CeCrF6 (P312) by r2SCAN+U => formation energy per atom -3.67 eV per atom
kilchoanite (Ca3Si2O7) by r2SCAN meta-GGA => modulus of rigidity 49 GPa, modulus of elasticity 124 GPa
NdMg2Ag intermetallic (Fm-3m, No. 225), (310) surface by r2SCAN meta-GGA => vacuum work function 3.20 eV
Zr3Ni3Sb4 (I-43d) by HSE06+D3 => calculated smallest direct band-gap energy Eg,dir 0.96 eV, density 8.84 g/cm3, energy above the convex hull of competing phases -78 meV/atom
BaAl2O4 (P6322), (0001) surface by the study of adsorption in HSE06 (starting from r2SCAN's structures) => adsorption energy E_ads of F at the HSE06 level -0.91 eV
LaPdBi2 (P4/nmm) by r2SCAN+rVV10 => net spin moment 0.00 μB per atom
La4Pd3Cu (Pmm2), (111) surface by DFT-LDA => γ_surf 0.99 J m⁻²
CsGaS3 (P21/c) by r2SCAN meta-GGA => calculated smallest direct band-gap energy Eg,dir 2.92 eV [expt.: optical gap 2.78 eV (at an unstated temperature, by diffuse reflectance spectroscopy, on a powder)]